Crystal; Symmetry; Theory; Volume [Å³/atom]; measured
tetragonal NbCrN2; No. 123; DFT (PBEsol); 10; -
tetragonal ZrGa3; No. 139; SevenNet-l3i5 (machine-learned potential); 18; volume 17.21 Å³/atom (diffraction)